Computed values

Calculations on LuTlCs2F6 (space group Fm-3m, cubic) with r2SCAN meta-GGA yield an enthalpy of formation of -3.33 eV atom⁻¹.
Calculations on C20H16F2Ge (space group Cc, monoclinic) with r2SCAN+rVV10 yield an enthalpy of formation of -0.05 eV atom⁻¹.
Calculations on 3R-AgNiO2 (space group R-3m) with r2SCAN+U yield an enthalpy of formation of -0.76 eV atom⁻¹.
With r2SCAN meta-GGA, we obtain for YNi2Si (space group P63/mmc) an enthalpy of formation of -0.71 eV atom⁻¹.
Calculations on ordered YAs0.5P0.5 (space group P4/mmm, tetragonal) with r2SCAN meta-GGA yield an enthalpy of formation of -1.83 eV atom⁻¹.
With r2SCAN+rVV10, we obtain for InSb3 (space group Amm2, orthorhombic) an enthalpy of formation of -0.02 eV atom⁻¹.
Calculations on Ag8ZnGa2 (space group C2/m) with r2SCAN meta-GGA yield an enthalpy of formation of 0.00 eV atom⁻¹.
With r2SCAN meta-GGA, we obtain for ZnMgSc (space group P-62m, hexagonal) an enthalpy of formation of -0.24 eV atom⁻¹.
With r2SCAN meta-GGA, we obtain for La3Ca (space group R-3m, rhombohedral) an enthalpy of formation of 0.03 eV atom⁻¹.
With r2SCAN meta-GGA, we obtain for AlAg2 (space group Pnma, orthorhombic) an enthalpy of formation of -0.04 eV atom⁻¹.
With r2SCAN meta-GGA, we obtain for Ni4AgIn (space group F-43m) an enthalpy of formation of 0.05 eV atom⁻¹.
Calculations on Ba2TaNb4O9 (space group P4/mmm) with r2SCAN meta-GGA yield an enthalpy of formation of -2.84 eV atom⁻¹.
With r2SCAN meta-GGA, we obtain for Sn6YSr3 (space group R-3c, rhombohedral) an enthalpy of formation of -0.62 eV atom⁻¹.
With r2SCAN meta-GGA, we obtain for NaSr2AlP3 (space group C2/m) an enthalpy of formation of -1.07 eV atom⁻¹.
With r2SCAN meta-GGA, we obtain for TiV2 (space group I4/mmm) an enthalpy of formation of -0.02 eV atom⁻¹.
With r2SCAN+rVV10, we obtain for C17H15NO3 (space group P-1) an enthalpy of formation of -0.17 eV atom⁻¹.
With r2SCAN meta-GGA, we obtain for Ni3Co8 (space group C2/m, monoclinic) an enthalpy of formation of 0.00 eV atom⁻¹.
With r2SCAN meta-GGA, we obtain for LiSnCO7P (space group P2_1/m, monoclinic) an enthalpy of formation of -1.98 eV atom⁻¹.
With r2SCAN meta-GGA, we obtain for AlRhNiMg (space group F-43m, cubic) an enthalpy of formation of -0.65 eV atom⁻¹.
With r2SCAN+rVV10, we obtain for SnErTlCl6 (space group P312, trigonal) an enthalpy of formation of -1.85 eV atom⁻¹.
With r2SCAN meta-GGA, we obtain for CmZn3As3 (space group R-3, rhombohedral) an enthalpy of formation of -0.64 eV atom⁻¹.
With r2SCAN meta-GGA, we obtain for Pd8SbSe2 (space group C2/m) an enthalpy of formation of -0.26 eV atom⁻¹.
With r2SCAN meta-GGA, we obtain for Zn6Zr2Mg (space group P6/mmm, hexagonal) an enthalpy of formation of -0.27 eV atom⁻¹.
Calculations on WTiNa2O6 (space group P4mm, tetragonal) with r2SCAN meta-GGA yield an enthalpy of formation of -2.60 eV atom⁻¹.
With r2SCAN meta-GGA, we obtain for Ru6Sc2BC (space group Fm-3m, cubic) an enthalpy of formation of -0.32 eV atom⁻¹.
With r2SCAN+rVV10, we obtain for LaNCl3 (space group P-1) an enthalpy of formation of -2.20 eV atom⁻¹.
With r2SCAN+rVV10, we obtain for Bi3Te2Se2 (space group C2/m, monoclinic) an enthalpy of formation of -0.27 eV atom⁻¹.
With r2SCAN meta-GGA, we obtain for Pu2Cs2F7 (space group Cmmm, orthorhombic) an enthalpy of formation of -3.56 eV atom⁻¹.
Calculations on AgCN4H4 (space group P-1, triclinic) with r2SCAN+rVV10 yield an enthalpy of formation of 0.08 eV atom⁻¹.
Calculations on V8NbZr3 (space group R3m, rhombohedral) with r2SCAN meta-GGA yield an enthalpy of formation of 0.05 eV atom⁻¹.
With r2SCAN meta-GGA, we obtain for CoY2 (space group C2/m, monoclinic) an enthalpy of formation of -0.01 eV atom⁻¹.
Experiment gives GaMnNi2 (Fm-3m) a formation enthalpy of -0.3089 eV/atom (298 K, direct reaction calorimetry). Calculations on L21 GaMnNi2 with r2SCAN meta-GGA yield an enthalpy of formation of -0.38 eV atom⁻¹.